First-principles data

At the PET-MAD-S 1.6 (machine-learned potential) level, B4 ZnO (-2% uniaxial strain along [11-20]) (remark: without LO-TO splitting) shows an ω$_{max}$(Γ) of 548 cm^-1. Experimentally, unstrained ZnO (P63mc) has a highest zone-centre phonon of 551.7 cm⁻¹ (single crystal, 10 K, inelastic neutron scattering).

According to DFT (LDA), ordered MoS$_{1.5}$Se$_{0.5}$ (space group P2$_1$/m) (+2.4% biaxial strain in the (001) plane) has a ΔE vs. the undeformed cell of 17.29 meV per atom and an avg. in-plane stress (+ = tension) of 6.305 GPa.

At the PET-OMat-S (machine-learned potential) level, HfO2 (space group Pca21) shows an average volume per atom of 11.2 Å^3/atom. As measured, HfO2 (P21/c) has a volume of 11.53 Å³/atom (diffraction).

According to PET-OMat-S (machine-learned potential), ordered RuSi$_{0.25}$Ge$_{0.75}$ (space group R3) has an average volume per atom of 14.3 Å^3/atom.

According to DFT-PBE, TaVO$_5$ (space group Cmmm) has a DOS near E$_F$ (about ±0.4 eV) of 0.163 states/eV per atom.

According to optB88-vdW, YCd (space group Pm-3m) (remark: without LO-TO splitting) has an ω$_{max}$(Γ) of 118 cm^-1.

According to MACE-MPA-0 (machine-learned potential), c-BN (+2% biaxial strain in the (001) plane) has an average volume per atom of 6.2 Å^3/atom. When unstrained BN (F-43m) is measured, the volume is 5.91 Å³/atom (diffraction).

According to DFT-PBEsol, ZrTiC2 (space group Pmmn) has an average volume per atom of 11.2 Å^3/atom.

According to DFT-PBE, AlSi$_2$TaO$_8$ (space group I$\bar{4}$m2) (remark: doubtful: it includes the strain energy of another functional's geometry) has a ΔH$_f$ of -2.62 eV per atom.

According to PBE+U, Gd$_2$CoC$_4$ (space group Ibam) has a ΔH$_f$ of -0.21 eV per atom.

According to PW91, AuInSe$_2$ (space group I4/mcm) has a theoretical VBM–CBM gap of 0.00 eV.

At the DFT-PBE level, Sr$_2$MgReO$_6$ (space group Fm$\bar{3}$m) (+3.6% shear strain between [001] and [110]) shows a magnetic moment of 0.10 μ_B/atom.